Compound	Space group	Method	Atomic volume [Å³/atom]	experiment
rock-salt YN	Fm-3m	LDA	14	volume = 14.65 Å³/atom (diffraction)
CsCl-type AuEr	-	r2SCAN0	22	volume = 22.08 Å³/atom (diffraction)
rocksalt lead selenide	-	MACE-MPA-0 (a learned potential that was trained on PBE), at its own relaxed structure and not DFT's	30	volume = 28.45 Å³/atom (120 K, diffraction)
rutile TiO2	P42/mnm	r2SCAN+D3	10	volume = 10.39 Å³/atom (diffraction)
monoclinic indium(III) bromide	C2/m	HSE06	37	volume = 30.33 Å³/atom (diffraction)
cubic Laves phase Ir2Sc	-	AM05	16	volume = 16.53 Å³/atom (diffraction)
orthorhombic zinc silicon nitride	Pna2_1	LDA	10	-
Ti3GeC2	P63/mmc	optB86b-vdW	12	-